DFT results

Mn$_{3}$Co [Immm] / PBEsol / energy of formation: 0.1 eV/atom
V$_{3}$IrN [Pm-3m] / r2SCAN / energy of formation: -0.8 eV/atom
PdAu$_{4}$ [Immm] / r2SCAN+rVV10 / energy of formation: -0.1 eV/atom
In$_{2}$Al$_{2}$NP$_{3}$ [Pmm2] / MS1 / energy of formation: -0.4 eV/atom
Sr$_{2}$Mg$_{2}$SiGe [P2$_{1}$/m] / OFR2 (remark: doubtful: it includes the strain energy of another functional's geometry) / energy of formation: -0.5 eV/atom
ZnIn$_{2}$GeAs$_{4}$ [I-42m] / PET-OMat-S (machine-learned potential) / energy of formation: -0.2 eV/atom
HfPd$_{3}$Te$_{2}$Se$_{6}$ [P1] / PBEsol / energy of formation: -0.5 eV/atom
Hf3P4 [C2/m] / PBEsol / energy of formation: -1.0 eV/atom
Pd$_{2}$Ga [I4/mcm] / HSE06 / energy of formation: -0.7 eV/atom; vs experimental value: Pd2Ga (Pnma): formation enthalpy -193.2 kJ/mol, or -0.6675 eV/atom (powder, direct synthesis calorimetry)
VCo$_{3}$Ge$_{3}$Si [R3] / HSE06 (remark: doubtful: it includes the strain energy of another functional's geometry) / energy of formation: 0.0 eV/atom
Hf4Zn2In5 [P2/m] / SevenNet-l3i5 (machine-learned potential) / energy of formation: -0.2 eV/atom
HfMnPt$_{2}$ [P4/mmm] / RPA@PBEsol (remark: doubtful: it includes the strain energy of another functional's geometry) / energy of formation: -0.8 eV/atom
CaIn$_{2}$GeO$_{6}$ [R-3], ordered R-3 structure with 20% unlike-atom pairs / HSE06 (remark: doubtful: it includes the strain energy of another functional's geometry) / energy of formation: -1.9 eV/atom
cubic perovskite RbPbCl$_{3}$ / MACE-MPA-0 (machine-learned potential) / energy of formation: -1.6 eV/atom
Ba3Ga2O6 [R-3c] / r2SCAN / energy of formation: -2.5 eV/atom
CdSn$_{3}$Se$_{4}$ [R-3m] / PBEsol / energy of formation: -0.4 eV/atom
Sc$_{8}$C$_{2}$N$_{2}$Se$_{3}$S [C2/m] / PBEsol / energy of formation: -1.6 eV/atom
RuIrNi$_{2}$Al$_{4}$ [Pmm2] / PET-OMat-S (machine-learned potential) / energy of formation: -0.7 eV/atom
IrAl$_{2}$BiO$_{8}$ [Cmmm] / TM (remark: doubtful: it includes the strain energy of another functional's geometry) / energy of formation: -1.8 eV/atom
CuAu$_{6}$In$_{2}$ [C2/m] / PBEsol / energy of formation: -0.1 eV/atom
CoRuP$_{2}$ [P2$_{1}$/m] / PET-OMat-S (machine-learned potential) / energy of formation: -0.6 eV/atom
WTe$_{3}$Se$_{8}$ [R-3m] / PET-MAD-S 1.6 (machine-learned potential) (remark: doubtful: it includes the strain energy of another functional's geometry) / energy of formation: 0.0 eV/atom
Mn$_{3}$Ag$_{4}$In [I4/mmm] / MACE-MPA-0 (machine-learned potential) (remark: not the ground state) / energy of formation: 0.2 eV/atom
Fe$_{2}$AgS$_{4}$ [Fd-3m] / TM (remark: not the ground state; doubtful: it includes the strain energy of another functional's geometry) / energy of formation: -0.3 eV/atom